Calculated properties

Hf3P2Se2S (Amm2), under an applied pressure of 1.5 GPa by PBE → volume 20.0 Å³ per atom
Co3Cu (I4/mmm), +0.8% equibiaxial strain in (110) by MEAM (force field) → energy relative to the unstrained cell 1.463 meV/atom, mean in-plane stress, positive in tension 2.548 GPa
TaWS2Se2, freestanding sheet by PW91 (remark: doubtful: it includes the strain energy of another functional's geometry) → formation energy -0.82 eV per atom
PtSb (Fm-3m) by WC (remark: doubtful: it includes the strain energy of another functional's geometry) → energy relative to the P63/mmc structure 136.9 meV/atom
InFe2GaO6 (P-3m1), FM by LDA → density of states within about 0.2 eV of the Fermi level 0.599 states/eV per atom, spin polarisation near the Fermi level -81.75 %, largest spin moment on one atom 2.070 μB
Cu3In2AlO6 (P-3m1), +0.5% biaxial strain in the (10-10) plane by PBEsol → lattice constant c 17.42 Å, density 6.027 g/cm³, mean distance to the nearest neighbour 1.906 Å, shortest distance from O to its first shell of neighbours 1.839 Å, longest distance from O to its first shell of neighbours 2.029 Å, strain normal to the (10-10) plane -0.530 %
TiRuO4 (P21/c), +3.38% [001]/[010] shear strain by PBEsol → mean distance to the nearest neighbour 1.958 Å, shortest distance from Ti to its first shell of neighbours 1.952 Å, longest distance from Ti to its first shell of neighbours 2.044 Å
Li2PbSn (P4/mmm), [110] axis strained uniaxially by -3% by vdW-DF-cx (remark: doubtful) → energy relative to the unstrained cell 2.688 meV/atom
GaAlAsSb (R3m) by HSE06@PBE → theoretical smallest direct gap 1.023 eV
ordered Ga0.75Al0.25N (P-43m), -2% equibiaxial strain in (001) by PBE0@PBE → theoretical smallest direct gap 4.410 eV; vs experiment: Ga0.75Al0.25N (alloy, P63mc): band gap = 3.95 eV (film, 106 nm, 300 K, spectroscopic ellipsometry)
Cr2F3Cl3, freestanding sheet by r²SCAN (remark: doubtful) → electron affinity 5.30 eV
Pb2HfTiO6 (P4mm) by PBE (remark: doubtful: it includes the strain energy of another functional's geometry) → formation energy -2.34 eV per atom
ordered Hg0.5Zn0.5Se (P3m1), +1% equibiaxial strain in (0001) by HSE06 → theoretical smallest direct gap 0.645 eV
CuAu-ordered InGaP2 (P-4m2), -1.5% biaxial strain in the (001) plane by PBE → energy relative to the unstrained cell 3.738 meV/atom, mean in-plane stress, positive in tension -1.660 GPa
TlPbI3 (Pm-3m), at the lattice parameters of CsPbI3 by GW (G₀W₀@PBE) → theoretical smallest direct gap 2.157 eV; vs experiment: unstrained TlPbI3 (Cmcm): band gap = 2.17 eV (single crystal, UV-vis-IR absorption spectroscopy)
ordered Sc0.5Ga0.5N (R3m), at the lattice parameters of InGaN2 by PBE (remark: without LO-TO splitting) → highest zone-center phonon 582 cm⁻¹